## θ-Al2Cu (I4/mcm)
OFR2 results
mean atomic volume: 14.3 Å³ per atom
experimental value: volume = 14.96 Å³/atom (diffraction)

## monoclinic silver cadmium aluminum selenide AgCd2AlSe4 (Cm)
PET-OMat-S (machine-learned potential) results
remark: without LO-TO splitting
highest phonon wavenumber at q = 0 (without LO–TO splitting): 357 cm^-1

## rhombohedral sodium indium oxide NaInO2 (R-3m), [1-100] axis strained by -2.4%, remaining dimensions unchanged
hybrid DFT (HSE06) results
computed band gap: 3.67 eV
experimental value: unstrained NaInO2 (rhombohedral delafossite, R-3m): band gap = 3.9 eV (powder, diffuse reflectance spectroscopy)

## CrPt4 (P-1)
MACE-MPA-0 (machine-learned potential) results
mean atomic volume: 15.1 Å³ per atom

## tetragonal silver gallium telluride Ag3GaTe4 (I-42m)
PET-OMat-S (machine-learned potential) results
Voigt–Reuss–Hill shear modulus: 4.66 GPa
isotropic Young's modulus in the Voigt–Reuss–Hill (VRH) scheme: 13.45 GPa
c11: 42.93 GPa
c12: 38.69 GPa
c13: 38.18 GPa
c33: 47.08 GPa

## orthorhombic BaCaAl4Se4Te4 (C222), uniaxial strain ∥ [010]: +0.75%
DFT (r2SCAN) results
lattice parameter a: 6.505 Å
unit cell dimension b: 11.75 Å
lattice constant c: 11.45 Å
ρ: 4.222 g/cm^3
mean NN distance: 2.602 Å
shortest bond length from Al to its first coordination sphere: 2.385 Å

## trigonal lithium hafnium bromide Li2HfBr6 (P-31m)
vdW-DF results
lowest Γ-point phonon frequency excluding acoustic modes (imaginary reported as negative): 56.03 cm^-1

## epsilon-MoO3, biaxially strained by -1.5% in the (001) plane, cell otherwise fixed
hybrid DFT (HSE06) results
computed direct gap E_g,dir: 3.911 eV
optical transition energy (median): 7.090 eV
experimental value: MoO3 (orthorhombic alpha-MoO3, Pnma): smallest direct gap = 3.2 eV (nanostructure, diffuse reflectance spectroscopy)

## orthorhombic Al5N3PAs (Imm2), -0.5% biaxial strain parallel to (010)
DFT (r2SCAN) results
lattice parameter a: 3.454 Å
unit cell dimension b: 3.481 Å
lattice constant c: 23.22 Å
ρ: 3.365 g/cm^3
mean NN distance: 2.060 Å
shortest bond length from As to its first coordination sphere: 2.337 Å

## orthorhombic vanadium ruthenium gallium silicide V4Ru8Ga3Si (Pmmm), uniaxial strain ∥ [010]: -1%
PET-OMat-S (machine-learned potential) results
mean atomic volume: 13.5 Å³ per atom

## orthorhombic hafnium tin oxide HfSnO4 (Cmmm)
DFT (r2SCAN) results
bulk modulus: 220 GPa

## trigonal SrCu2GeSb2 (P-3m1), -2% biaxial strain parallel to (0001)
TM results
mean density of states in a window of roughly ±0.2 eV centred on E_F: 0.123 states/eV per atom

## trigonal InAlPBi (P3m1), at the lattice parameters of InAlPSb
DFT (PBEsol) results
c44: 17.91 GPa
ν_VRH: 0.335
longitudinal wave speed c_L in a polycrystal: 4.047 km s⁻¹
polycrystalline transverse sound velocity: 2.017 km s⁻¹
Debye temperature derived from elastic moduli: 224.0 K

## monoclinic Ga2Al4N3P3 (Cm)
hybrid DFT (HSE06) results
mean atomic volume: 15.0 Å³ per atom

## trigonal GaB2NP2 (P3m1), at the lattice parameters of GaB2NAs2
DFT (PBEsol) results
computed band gap: 0.55 eV

## tetragonal gadolinium nickel phosphide GdNi2P2 (I4/mmm)
MVS results
total magnetic moment per atom: 1.40 μ_B/atom

## Ni4In (Imma)
r²SCAN+rVV10 results
total magnetic moment per atom: 0.30 μ_B/atom

## PdSn4 (Ccce), +3% biaxial strain in the (001) plane, other dimensions held
DFT (r2SCAN) results
⟨σ_∥⟩ (tension positive): 3.322 GPa

## trigonal CaZrSeO6 (P312), biaxially strained by +1.6% in the (11-20) plane, cell otherwise fixed
hybrid DFT (HSE06) results
CBM effective mass: 0.56 m₀

## Rb3Ag3As2 (R-3m)
DFT (PBEsol) results
remark: doubtful
hole conductivity effective mass (directional harmonic mean): 0.738 m₀

## cubic W (Fd-3m), +2.25% biaxial strain parallel to (001)
PET-OMat-S (machine-learned potential) results
energy relative to the unstrained structure: 12.72 meV per atom
⟨σ_∥⟩ (tension positive): 5.418 GPa

## trigonal magnesium indium tin oxide MgIn2SnO6 (P-3m1)
MS2 results
remark: doubtful: it includes the strain energy of another functional's geometry
E_f: -1.77 eV per atom

## monoclinic lead sulfide Pb2S3 (C2/c)
DFT (PBEsol) results
E_f: -0.36 eV per atom

## orthorhombic barium gallium oxide BaGa2O4 (Pnma)
evGW0@r²SCAN results
computed band gap: 4.13 eV